First-principles data

ZrRu₂Si₂ (I4/mmm, tetragonal)
functional: DFT (PBEsol)
c33: 314.0 GPa
c44: 73.69 GPa
Poisson's ratio (Voigt–Reuss–Hill average): 0.318
speed of sound (longitudinal, polycrystalline): 6.452 km/s
aggregate shear-wave velocity VS: 3.333 km/s
Debye temperature (elastic): 447.4 K

uranium disilicide (USi₂) (I4₁/amd, tetragonal)
functional: DFT (r2SCAN)
c33: 237.4 GPa
c44: 82.88 GPa
Poisson's ratio (Voigt–Reuss–Hill average): 0.277
speed of sound (longitudinal, polycrystalline): 5.171 km/s
aggregate shear-wave velocity VS: 2.873 km/s
Debye temperature (elastic): 366.7 K

Ti₄WRu₃ (P4/mmm, tetragonal)
functional: DFT (PBEsol)
c33: 388.6 GPa
c44: 90.29 GPa
Poisson's ratio (Voigt–Reuss–Hill average): 0.304
speed of sound (longitudinal, polycrystalline): 6.099 km/s
aggregate shear-wave velocity VS: 3.234 km/s
Debye temperature (elastic): 441.4 K

2H-silver
functional: HISS
c33: 145.4 GPa
c44: 21.75 GPa
Poisson's ratio (Voigt–Reuss–Hill average): 0.358
speed of sound (longitudinal, polycrystalline): 3.529 km/s
aggregate shear-wave velocity VS: 1.659 km/s
Debye temperature (elastic): 213.0 K
observed: Ag (Fm-3m): longitudinal speed of sound = 3.6 km/s (isotropic), transverse speed of sound = 1610 m/s (298 K); Ag (phase not stated): Poisson's ratio = 0.37 (drawn, annealed), Debye temperature = 225 K (limit as T approaches 0 K)

Au₂NiGa (I4/mmm, tetragonal)
functional: DFT (PBEsol)
c33: 171.5 GPa
c44: 60.20 GPa
maximum zone-centre phonon frequency ω_max of the modelled cell: 192.2 cm^-1
Poisson's ratio (Voigt–Reuss–Hill average): 0.431
speed of sound (longitudinal, polycrystalline): 3.695 km/s
aggregate shear-wave velocity VS: 1.287 km/s

AlB2-type tantalum diboride
functional: DFT (r2SCAN)
c33: 473.4 GPa
c44: 225.3 GPa
Poisson's ratio (Voigt–Reuss–Hill average): 0.227
speed of sound (longitudinal, polycrystalline): 6.975 km/s
aggregate shear-wave velocity VS: 4.145 km/s
Debye temperature (elastic): 654.2 K
observed: Debye temperature = 545 K

hexagonal zinc sulfide
functional: DFT (r2SCAN)
c33: 151.9 GPa
c44: 29.62 GPa
Poisson's ratio (Voigt–Reuss–Hill average): 0.304
speed of sound (longitudinal, polycrystalline): 5.506 km/s
aggregate shear-wave velocity VS: 2.921 km/s
Debye temperature (elastic): 360.5 K
observed: C33 = 140 GPa (single crystal, ultrasonic), C44 = 28.6 GPa, Poisson's ratio = 0.31 (single crystal); ZnS (F-43m): transverse speed of sound = 2.776 km/s (295 K, Voigt-Reuss-Hill average of measured elastic constants); ZnS (phase not stated): Debye temperature = 339 K; ZnS (sphalerite, F-43m): longitudinal speed of sound = 5.31 km/s

RbCsKCu₃P₂ (R3̄m, rhombohedral), 2/2 superlattice
functional: DFT (PBEsol)
c33: 48.75 GPa
c44: 12.11 GPa
Poisson's ratio (Voigt–Reuss–Hill average): 0.336
speed of sound (longitudinal, polycrystalline): 3.039 km/s
aggregate shear-wave velocity VS: 1.509 km/s
Debye temperature (elastic): 172.3 K

CdTiAl₂ (P4/mmm, tetragonal)
functional: DFT (PBEsol)
c33: 188.9 GPa
c44: 68.24 GPa
maximum zone-centre phonon frequency ω_max of the modelled cell: 308.7 cm^-1
Poisson's ratio (Voigt–Reuss–Hill average): 0.231
speed of sound (longitudinal, polycrystalline): 6.076 km/s
aggregate shear-wave velocity VS: 3.593 km/s

MgAs₂ (I4₁22, tetragonal)
functional: SG4
c33: 86.75 GPa
c44: 20.52 GPa
Poisson's ratio (Voigt–Reuss–Hill average): 0.349

Hf₂Ru₂SiGe (P6̄m2, hexagonal), 1/1 superlattice
functional: DFT (PBEsol)
c33: 289.0 GPa
c44: 55.18 GPa
Poisson's ratio (Voigt–Reuss–Hill average): 0.364
speed of sound (longitudinal, polycrystalline): 4.882 km/s
aggregate shear-wave velocity VS: 2.258 km/s
Debye temperature (elastic): 300.8 K

hexagonal close-packed aluminum
functional: DFT (r2SCAN)
c33: 142.3 GPa
c44: 20.19 GPa
Poisson's ratio (Voigt–Reuss–Hill average): 0.348
speed of sound (longitudinal, polycrystalline): 6.795 km/s
aggregate shear-wave velocity VS: 3.283 km/s
Debye temperature (elastic): 435.9 K
observed: Al (Fm-3m): Poisson's ratio = 0.34 (bulk), transverse speed of sound = 3.08 km/s (polycrystal, 293 K); Al (fcc, Fm-3m): Debye temperature = 390 K (calorimetric); Al (phase not stated): longitudinal speed of sound = 6.42 km/s (rolled, isotropic)